First-principles data

Nb4As3 (space group Cmcm) | DFT (r2SCAN) | niobium 4d density of states at the Fermi energy per eV per niobium atom: 0.77 | arsenic 4s density of states at the Fermi energy per eV per arsenic atom: 0.012 | arsenic 4p density of states at the Fermi energy per eV per arsenic atom: 0.090
C32H26O8 (space group P-1) | r²SCAN+rVV10 | volume: 9.0 Å³/atom
MgCoSi₂O₆ (space group Pbca) | r²SCAN+U | average Bader volume of Mg: 4.5 Å³ | average Bader volume of Co: 10.1 Å³ | average Bader volume of Si: 2.8 Å³ | average Bader volume of O: 14.1 Å³
Rb₃SbH₂ (space group P-1) | r²SCAN+rVV10 | E_above_hull: 26 meV/atom | cohesive energy (E_coh): 2.01 eV per atom | density: 3.29 g/cm3 | formation energy with SOC: -0.350 eV per atom
Y2MnTe4 (space group Fd-3m) | r²SCAN+rVV10 | theoretical energy band gap: 0.88 eV
potassium silver hafnium chloride (KAg₂HfCl₈) (space group P-1) | r²SCAN+rVV10 | shortest Ag–Cl distance: 2.42 Å | shortest Hf–Cl distance: 2.42 Å | shortest K–Cl distance: 3.04 Å
Na3Fe(PO4)2 (space group C2/c) | r²SCAN+U | total magnetic moment per atom: 0.00 μB per atom; vs measured: saturation moment per atom 0.375 μB (powder, in a saturating field, 1.4 K, pulsed-field magnetisation to 50 T)
C₉H₃BrOS₂ (space group P-1) | r²SCAN+rVV10 | mean Bader charge on carbon atoms: 0.02 e | mean Bader charge on hydrogen atoms: 0.14 e | mean Bader charge on oxygen atoms: -1.20 e | mean Bader charge on sulfur atoms: 0.34 e | mean Bader charge on bromine atoms: -0.04 e
intermetallic VIrCuGa (space group F-43m) | r²SCAN + SOC | r2SCAN band gap with spin-orbit coupling: 0.06 eV
HfZrP₂S₂ (space group Imm2) | hybrid DFT (HSE06) | theoretical band gap in the presence of spin-orbit coupling: 0.00 eV
francium copper oxide (Fr₂CuO₂) (space group I4/mmm) | r²SCAN+rVV10 | reflectance at 450 nm: 7 % | reflectance at 550 nm: 36 % | reflectance at 633 nm: 26 % | reflectance at 650 nm: 25 %
barium gold plutonium telluride (BaAuPuTe₃) (space group Cmcm) | r²SCAN+rVV10 shifted to the HSE06 gap | theoretical offset of the absorption onset above the band gap: 0.56 eV | photon energy at which the direct absorption coefficient reaches 10 μm⁻¹: 1.97 eV | direct absorption coefficient at 589 nm: 10 per μm | theoretical maximum power conversion efficiency of a 0.5 μm thick solar cell from direct absorption: 18.7 %